tetragonal PbTiO3 (space group P4mm), +0.75% shear strain between [110] and [001] by HISS → calculated smallest direct gap 4.474 eV, hole mass (harmonic mean over directions) 0.544 m_e
GaB3N2P2, free-standing 2D crystal by GW (G0W0@r2SCAN) → calculated smallest direct gap 3.810 eV
C4H5NO4S (space group P-1), +4.5% biaxial strain in the (001) plane, other dimensions held by rVV10 → calculated smallest direct gap 3.622 eV
magnesium mercury tungsten nitride MgHg2WN4 (space group I-42m) by hybrid DFT (HSE06) → calculated smallest direct gap 2.036 eV
sodium lithium calcium chloride NaLiCa2Cl6 (space group R3) by hybrid DFT (HSE06) → calculated smallest direct gap 7.030 eV
AlAsSSe3 (space group P1) by SCAN → calculated smallest direct gap 1.484 eV
lead zirconium oxide PbZrO3 (space group R-3), +1.5% uniaxial strain along [0001] by DFT-PBEsol (remark: doubtful: it relaxed to a cell whose proportions differ from the given one's by over 8%) → calculated smallest direct gap 3.329 eV
cesium platinum iodide Cs2PtI6 (space group Fm-3m), -0.75% biaxial strain in the (111) plane by DFT (r2SCAN) → calculated smallest direct gap 0.742 eV; vs observed: unstrained Cs2PtI6 (Fm-3m): optical gap 1.3 eV (powder, UV-vis-NIR with integrating sphere)
hafnium titanium sulfide Hf2TiS6 (space group C2/m), on the lattice of Hf2TiSe6 by DFT (LDA) → calculated smallest direct gap 0.596 eV
zinc-blende BeSe (space group F-43m) by hybrid DFT (HSE06) → calculated smallest direct gap 5.525 eV; vs observed: smallest direct gap 5.5 eV (zincblende, direct gap at zone centre)
OBr2 (space group I4_1/amd), at 0.5 GPa by TM → calculated smallest direct gap 0.435 eV
magnesium scandium tin nitride MgSc2SnN4 (space group Pmm2) by r2SCAN0 → calculated smallest direct gap 2.805 eV
C16H10ZnN4O2 (space group P-1), -2.4% uniaxial strain along [100] by RS-DDH → calculated smallest direct gap 4.571 eV
PF3 (space group Ama2), at 2 GPa by M06-HF → calculated smallest direct gap 13.86 eV
ZnTl3AsSe4 (space group P1), -0.5% biaxial strain in the (001) plane by DFT (r2SCAN) → calculated smallest direct gap 0.351 eV
In3GaP3As (space group P3m1) by M05-2X → calculated smallest direct gap 3.003 eV